DFT results

SiTe2 (space group Pa-3) (+1.6% uniaxial strain along [111], other dimensions held) was studied in optB86b-vdW, where its density of states within about 0.4 eV of the Fermi level equals 0.611 states/eV per atom.
C6H16ClN (space group P31c) (at 1 GPa) was studied in rVV10, where its lowest optical phonon at the zone centre (negative if imaginary) equals 55.12 cm⁻¹.
BaHgCu2P2 (space group P-3m1) was studied in OFR2, where its density of states within about 0.2 eV of the Fermi level equals 0.246 states/eV per atom.
C2H3N (space group P2_1/c) (at 1.5 GPa) was studied in r2SCAN+D3(BJ)-ATM, where its volume equals 8.9 Å³ per atom. In the lab, C2H3N (P21/c) at ambient pressure shows a volume of 11.06 Å³/atom (201 K, diffraction).
Within DFT (PBEsol), CaGa2Te4 (space group P-42m) is found to have a lowest optical phonon at the zone centre (negative if imaginary) of 39.48 cm⁻¹, an onset of strong absorption (10 per μm) of 2.148 eV, a reflectance at 589 nm of 30.16 %, a refractive index at 589 nm of 3.374, an extinction coefficient at 589 nm of 0.440 and a refractive index at 193 nm of 1.577.
Within PBEsol+DMFT, FeCo2NiPd (space group P1) is found to have a largest lasting moment of a d shell in the paramagnet of 2.240 μB and a largest instantaneous moment of a d shell of 2.603 μB.
beta-AgAlO2 (+0.5% uniaxial strain along [010]) was studied in PET-MAD-S 1.6+D3(BJ) (machine-learned potential), where its volume equals 12.6 Å³ per atom. Measurements on unstrained AgAlO2 (Pna21) find a volume of 12.73 Å³/atom (diffraction).
LaIr2AsSi (space group I4mm) was studied in DFT (PBEsol), where its formation energy equals -0.90 eV per atom.
Within hybrid DFT (HSE06), La3Cu3Bi4 (space group I-43d) is found to have a theoretical band gap of 0.54 eV.
Cs2SiF2Br2Cl2 (space group Fmmm) was studied in hybrid DFT (HSE06), where its density equals 3.294 g/cm³, its mean distance to the nearest neighbour equals 2.401 Å and its lattice constant c equals 10.79 Å.
BaZnGa2In (space group I-4m2) was studied in PET-MAD-S 1.6 (machine-learned potential), where its lowest optical phonon at the zone centre (negative if imaginary) equals 48.94 cm⁻¹.
CaHfN2 (space group R-3m) (R-3m order) was studied in PET-OMat-S (machine-learned potential), where its volume equals 13.1 Å³ per atom.